We ran r2SCAN+D3(BJ) on rhombohedral HfSn2Se6 [R-3] (+3.6% [11-20] uniaxial strain, lateral dimensions fixed) (remark: without LO-TO splitting) and found that its highest zone-center phonon is 230 cm⁻¹.
Measurements on NiSi (Pnma) find a volume of 12.09 Å³/atom (diffraction). When MnP-type nickel monosilicide is calculated with PBEsol, the volume is 12 Å³ per atom.
We ran PET-OMAD-S (machine-learned potential) on orthorhombic LaInSiSn [Pmmm] (remark: without LO-TO splitting) and found that its highest zone-center phonon is 194 cm⁻¹.
We ran BEEF-vdW on tetragonal Na2AgAsSe4 [I-4] (remark: doubtful: the result may have an error that comes from the set-up or the analysis) and found that its lowest optical phonon at the zone centre (negative if imaginary) is -39.07 cm⁻¹.